SevenNet-0+D3(BJ) (machine-learned potential) predicts that Ba2CaMoO6 [C2/m] (remark: without LO-TO splitting) has a top zone-centre optical mode of 780 cm⁻¹. Experimentally, Ba2CaMoO6 (Fm-3m) has a highest zone-centre phonon of 802 cm⁻¹ (powder, Raman).
hybrid DFT (HSE06) gives MnInAl [Pmmm] a formation energy per atom of 0.08 eV/atom.
hybrid DFT (HSE06) predicts that MnFe₂ [Cmcm] (ε_biax = +2.4% in the (100) plane) has a theoretical band-gap energy of 0.00 eV.
optB88-vdW gives Pd₅AgSe [P4/mmm] (remark: doubtful) an electronic DOS in a window of about ±0.2 eV centered on the Fermi energy of 0.570 states/eV per atom.
HISS predicts that Li₃NbSe₃Te [R3m] has a theoretical band-gap energy of 3.08 eV.
r2SCAN-L gives Ru₂Al₃ [I4/mmm] (+2% strain along the [100] axis, no transverse cell relaxation) a theoretical band-gap energy of 0.00 eV.
MACE-MPA-0 (machine-learned potential) gives ZrGe₂ [Cmcm] (remark: without LO-TO splitting) a top zone-centre optical mode of 246 cm⁻¹.
DD-RSH-CAM predicts that Ce₂N₂S [P3̄m1] (lattice fixed to that of Ce₂N₂Se) has a theoretical lowest direct band-gap energy E_dir of 2.357 eV.